DFT results

r²SCAN predicts that the Sn4GeS3Te2 (010) surface (space group R3m) (8.3 Å thick film) has an ionization energy of 4.72 eV. r²SCAN predicts that the RbYS2 (11-20) surface (space group R-3m) (8.2 Å thick film) has an ionization energy of 4.70 eV. HSE06@PBE gives a nanosheet of WS2 (space group P63/mmc) (N = 2 layers) an ionization energy of 5.49 eV. In experiments on WS2 (R3m), the ionisation energy is 5.74 eV (film, 1 layer). PBE gives the (100) surface of tetragonal WO3 (space group P4/ncc) (7.9 Å film) an ionization energy of 8.35 eV. HSE06@PBE predicts that a nanosheet of BN (space group P-6m2) (N = 2 layers) (remark: doubtful) has an ionization energy of 6.68 eV. PBEsol+D3(BJ) predicts that the Cd3SSeTe (11-20) surface (space group P3m1) (4.4 Å thick film) has an ionization energy of 5.76 eV. PBE+D3(BJ) predicts that a nanosheet of ordered Hf0.5Zr0.5S2 (space group C2/m) (N = 2 layers) has an ionization energy of 6.33 eV. HSE06 gives the ZrSiN2O (010) surface (space group Cc) (11.5 Å thick film) an ionization energy of 6.86 eV. PBEsol predicts that the Ruddlesden–Popper KLaTiO4 (100) surface (3.8 Å thick film) has an ionization energy of 5.36 eV. LDA gives the InGaAl3As5 (11-20) surface (space group R3m) (6.2 Å thick film) an ionization energy of 5.42 eV. PBE+D3(BJ) gives a nanosheet of 3R-MoSe2 (N = 2 layers) (remark: doubtful) an ionization energy of 5.05 eV. rev-vdW-DF2 gives a nanosheet of SiC (space group P-6m2) (N = 3 layers) an ionization energy of 5.32 eV. Experiment gives SiC (phase not stated) an ionisation energy of 6.5 eV (approximate value). HSE06@PBE predicts that the BaTeO3 (001) surface (space group P21/m) (13.5 Å thick film) has an ionization energy of 6.06 eV. LDA gives a film, in (11-20) orientation, of InBP2 (ca. 7 Å thick, in the ordered crystal's own setting, outermost P sites occupied by N) an ionization energy of 4.90 eV. rSCAN gives the (100) surface of RbC2N3 (space group Pbcm) (8.6 Å film) an ionization energy of 6.55 eV. HSE06@PBE gives the (110) surface of zinc-blende GaP (space group F-43m) (9.7 Å film) an ionization energy of 5.76 eV. In the lab, the (110) surface of GaP (F-43m) shows an ionisation energy of 5.98 eV (single crystal, (110) face, 1x1 surface).